## NbZr2Hf2N5 (R3m, No. 160)
DFT (PBE) results
lattice constant a: 3.217 Å
lattice constant c: 39.19 Å
density: 9.959 g/cm³
mean distance to the nearest neighbour: 2.255 Å
shortest distance from N to its first shell of neighbours: 2.226 Å
longest distance from N to its first shell of neighbours: 2.309 Å

## KAlF4 (I-4m2)
DFT (r2SCAN) results
volume: 15.1 Å³ per atom
observed: KAlF4 (P4/mbm): volume 13.06 Å³/atom (diffraction)

## Pb5SnC4Ge2 (P3m1, No. 156)
PET-MAD-S 1.6 (machine-learned potential) results
lowest optical phonon at the zone centre (negative if imaginary): 11.65 cm⁻¹

## WZrBi2O8 (C2, No. 5)
DFT (PBEsol) results
formation energy: -2.18 eV per atom

## SnHfS2Se2, ultrathin sheet, under an in-plane biaxial strain of -1.6%
PW91 results
density of states within about 0.2 eV of the Fermi level: 0.148 states/eV per atom

## Pd7Li (Fm-3m, No. 225)
DFT (PBEsol) results
bulk modulus: 177 GPa

## MnPt2Ni9 (P4/mmm, No. 123)
DFT (PBEsol) results
density of states within about 0.4 eV of the Fermi level: 1.353 states/eV per atom
spin polarisation near the Fermi level: -44.67 %
largest spin moment on one atom: 3.250 μB

## ZnCd2Te3 (I-4m2, No. 119)
Stillinger-Weber (force field) results
elastic constant C44: 21.76 GPa
Poisson's ratio (Hill average): 0.311
longitudinal speed of sound in a polycrystal: 3.525 km/s
transverse speed of sound in a polycrystal: 1.845 km/s
elastic Debye temperature: 193.5 K

## Ga3InO6 (Cm, No. 8), +0.8% [001] uniaxial strain
DFT (PBE) results
longest distance from O to its first shell of neighbours: 2.224 Å
mean transverse strain: -0.261 %

## CuIn (P4/mmm)
DFT (PBE) results
volume: 17.8 Å³ per atom

## Ni3Sc (Pm-3m, No. 221), in the unit cell of ScPt3
DFT (PBEsol) results
elastic Debye temperature: 328.2 K

## Sn2Cu3Co3 (Pmm2, No. 25), uniaxial strain ∥ [100]: +2.4%, transverse dimensions constant
DFT (PBE) results
net magnetic moment: 0.37 μB per atom

## ZnMgTe2 (P3m1, No. 156), +1.6% equibiaxial strain in (0001)
HSE03 results
calculated smallest direct gap: 1.921 eV

## Bi2Sb2S3Te3 (Cm, No. 8), -0.75% [010] uniaxial strain
DFT (LDA) results
remark: doubtful: the gap is so narrow that the bands may be crossed or inverted
calculated band gap: 0.08 eV

## Zr2SiGe (Immm, No. 71)
DFT (r2SCAN) results
density: 6.234 g/cm³
mean distance to the nearest neighbour: 2.732 Å
lattice constant a: 3.949 Å
lattice constant b: 5.036 Å
lattice constant c: 7.586 Å
mean distance from the Zr site to its 12 nearest neighbours: 3.030 Å

## GeS2 (P6_222, No. 180)
SevenNet-l3i5 (machine-learned potential) results
volume: 30.6 Å³ per atom
observed: GeS2 (I-42d): volume 22.88 Å³/atom (diffraction)